First-principles data

ordered Ge<sub>0.375</sub>Si<sub>0.625</sub> (Amm2) by PBEsol => volume per atom 20.9 Å³/atom
CdAg<sub>2</sub>Ge (Fm-3m) by SevenNet-l3i5 (machine-learned potential) => volume per atom 19.5 Å³/atom
NbWC<sub>2</sub> (Pmmm), pressurized to 3 GPa by LDA => volume per atom 11.2 Å³/atom
Pt<sub>2</sub>Ru<sub>3</sub> (I4/mmm), biaxially strained by +0.8% in the (001) plane by SevenNet-l3i5 (machine-learned potential) => volume per atom 14.8 Å³/atom
AgMn<sub>4</sub>O<sub>8</sub> (R-3m), uniaxial strain ε = +0.8% along [11-20] by MACE-MPA-0 (machine-learned potential) => volume per atom 13.6 Å³/atom
Nd2ZnVO6 (P4/mmm) by PBEsol => volume per atom 11.4 Å³/atom
SbGa<sub>5</sub>As<sub>6</sub> (P31m) by GFN1-xTB (tight binding) => volume per atom 24.9 Å³/atom
TiTaC<sub>2</sub> (R-3m) by PBEsol => volume per atom 10.5 Å³/atom
ordered Ge<sub>0.5</sub>Si<sub>2</sub>Sn<sub>0.5</sub>C<sub>2</sub> (P3m1), pressurized to 4 GPa by r2SCAN+rVV10 => volume per atom 12.7 Å³/atom
NaMg<sub>4</sub>VO<sub>7</sub> (P6<sub>3</sub>mc) by PBE+U => volume per atom 12.2 Å³/atom
Fe2Pt3Ni3 (Cmmm) by PBE => volume per atom 13.1 Å³/atom
cubic perovskite rubidium tantalate by PBE => volume per atom 13.5 Å³/atom [experiment: RbTaO3 (C2/m): volume = 16.53 Å³/atom (diffraction)]
bcc lithium by r²SCAN => volume per atom 21.0 Å³/atom [experiment: volume = 21.05 Å³/atom (20 K, diffraction)]
α-quartz SiO2 (P3221), -1.6% biaxial strain in the (0001) plane by Vashishta (force field) => volume per atom 12.3 Å³/atom [experiment: unstrained SiO2 (P3121): volume = 12.58 Å³/atom (diffraction)]
TaWMo<sub>2</sub> (P2/m) by r²SCAN => volume per atom 16.2 Å³/atom
HgCd5Se2Te4 (P3m1) by Stillinger-Weber (force field) => volume per atom 31.8 Å³/atom
Sr<sub>3</sub>Zr<sub>2</sub>SnO<sub>9</sub> (P4/mmm) by r²SCAN => volume per atom 14.0 Å³/atom
Ti7V (P-6m2), +1% biaxial strain in the (0001) plane by MACE-MPA-0 (machine-learned potential) => volume per atom 17.0 Å³/atom
δ-AuSn (P6<sub>3</sub>/mmc) by PBE => volume per atom 23.9 Å³/atom [experiment: volume = 22.35 Å³/atom (diffraction)]
ordered Ga<sub>0.75</sub>Al<sub>0.25</sub>N (P-43m), biaxially strained by -1% in the (001) plane by r2SCAN+D3(BJ) => volume per atom 11.2 Å³/atom
tausonite (strontium titanate), biaxially strained by +2.4% in the (001) plane by PBE => volume per atom 12.7 Å³/atom [experiment: unstrained SrTiO3 (Pm-3m): volume = 11.91 Å³/atom (diffraction)]
Mo<sub>4</sub>RuCo (R-3m), pressurized to 6 GPa by PBEsol => volume per atom 15.5 Å³/atom
ZrTi2Mo3N6 (P3m1) by SevenNet-l3i5 (machine-learned potential) => volume per atom 10.5 Å³/atom
Al<sub>3</sub>V<sub>3</sub>N<sub>8</sub> (P-6) by PBE => volume per atom 12.7 Å³/atom
TlAl<sub>2</sub>CAs (P4mm) by PBEsol => volume per atom 20.2 Å³/atom
Si<sub>2</sub>CGe (P-4m2), uniaxial strain ε = -2% along [100] by GFN1-xTB (tight binding) => volume per atom 16.2 Å³/atom
Cd<sub>2</sub>NiH<sub>4</sub> (Cmmm) by PBEsol => volume per atom 9.9 Å³/atom
tungsten dichloride dioxide (Pmc2<sub>1</sub>), uniaxial strain ε = -3% along [100] by rev-vdW-DF2 => volume per atom 23.1 Å³/atom
ZrVRe (Imma) by PBEsol => volume per atom 16.5 Å³/atom
B1 yttrium monosulfide, pressurized to 1.5 GPa by PET-OMAD-S (machine-learned potential) => volume per atom 20.0 Å³/atom [experiment: YS (Fm-3m) at ambient pressure: volume = 20.65 Å³/atom (diffraction)]
ordered Sr<sub>0.5</sub>Ca<sub>0.5</sub>O (R-3m), pressurized to 6 GPa by CHGNet 0.3.0 (machine-learned potential) => volume per atom 15.0 Å³/atom
LaScB<sub>2</sub>O<sub>6</sub> (R-3), uniaxial strain ε = -0.75% along [11-20] by vdW-DF-C09 => volume per atom 11.6 Å³/atom